Computed values

TiPt3, (111) film, about 9 Å thick by rVV10 → density of electronic states g(E) within roughly 0.2 eV on either side of the Fermi level 0.506 states/eV per atom
Bi4Sb2Te9 in Cm, sheet, 2 layers by PET-MAD-S 1.6+D3(BJ) (machine-learned potential) → energy of cleavage 0.33 J m-2
tetragonal PtRh in P4/mmm by PBE → a-axis lattice constant 2.762 Å, cell length c 3.888 Å
tetragonal SiSe2 in I-42d by SevenNet-l3i5+D3(BJ) (machine-learned potential) → elastic stiffness coefficient c44 29.30 GPa, νH 0.224, longitudinal sound velocity vl (polycrystalline) 3.449 km/s, S-wave velocity of the polycrystalline material 2.056 km/s, ΘD (elastic) 231.7 K
AlN, (11-20) film, about 8 Å thick, with In for the outermost Al by PBE0@PBE → CBM depth below vacuum 3.57 eV
cubic Ru(111) slab in Fm-3m, 4.3 Å film by PBEsol → density of electronic states g(E) within roughly 0.2 eV on either side of the Fermi level 1.420 states/eV per atom
orthorhombic NiGe in Pnma, (001) surface, 5.8 Å film by PBE → density of electronic states g(E) within roughly 0.2 eV on either side of the Fermi level 0.514 states/eV per atom
orthorhombic NiZrGe2 in Pmn21 by SevenNet-0 (machine-learned potential) (remark: without LO-TO splitting) → maximum zone-center phonon frequency (no LO-TO splitting) 281 cm⁻¹
rhombohedral GeSiC2 in R3m, neutral Ge on the C site (Ge_C) (next to 1 Ge and 3 Si), 28-atom cell by PBEsol → average outward displacement of the defect's nearest neighbors 0.271 Å, maximum change in position of a host atom 0.274 Å
tetragonal AuPtTi2 in P4/mmm, neutral interstitial H atom (H_i), 32-atom cell, from the pure elements by PBEsol → E_f -0.19 eV
rhombohedral CoFe in R-3m by EAM (force field) → atomic volume 11.4 Å³/atom; vs measured: CoFe (Pm-3m): volume 11.66 Å³/atom (diffraction)
monoclinic Al2GaAsSb2 in Cm, neutral Ga on the As site (Ga_As), 30-atom cell by r2SCAN → average outward displacement of the defect's nearest neighbors -0.005 Å, maximum change in position of a host atom 0.092 Å
ZrO2 in P42/nmc, neutral Li interstitial, 48-atom cell, Zr-rich by PBE (remark: doubtful: it includes the strain energy of another functional's geometry) → E_f 1.85 eV
hcp Co in P63/mmc by PBEsol → atomic volume 10.3 Å³/atom; vs measured: volume 11.07 Å³/atom (diffraction)
orthorhombic CoFe3(010) slab in Immm, 7.9 Å film by PBEsol → net magnetization 2.38 μB/atom
Fe2MgO3, (001) slab, about 13 Å thick by PBEsol → a-axis lattice constant 2.970 Å, mean nearest-neighbor separation 2.083 Å, thickness between the outermost atoms 10.86 Å
w-BN(11-20) slab, 5.1 Å film by PBEsol → mean nearest-neighbor separation 1.463 Å, slab thickness d between the centres of the outermost atoms 3.716 Å, separation of the closest pair of atoms 1.417 Å
orthorhombic Cd3MgO4(010) slab in Amm2, 8.7 Å film by PBEsol → ionization potential (IP) 5.41 eV
rhombohedral AgLiCl2(11-20) slab in R3m, 8.0 Å film by HSE06 → ionization potential (IP) 7.57 eV
alpha-SnS in Pnma, (010) surface, 8.1 Å film by PBE → mean nearest-neighbor separation 2.561 Å, slab thickness d between the centres of the outermost atoms 5.931 Å, separation of the closest pair of atoms 2.520 Å
Mo(110) slab, 6.7 Å film by LDA (VWN) → density of electronic states g(E) within roughly 0.2 eV on either side of the Fermi level 1.031 states/eV per atom
zincblende SiGe(110) slab in F-43m, 7.9 Å film, hydrogen-capped by PBE → CBM depth below vacuum 3.36 eV
monoclinic ZrHf4Se10 in C2/m by MACE-MPA-0+D3(BJ) (machine-learned potential) → B0 31 GPa
orthorhombic LiGe2N3 in Cmc21, neutral N vacancy (V_N) (3-fold site), 36-atom cell, from the pure elements by r2SCAN → E_f 3.34 eV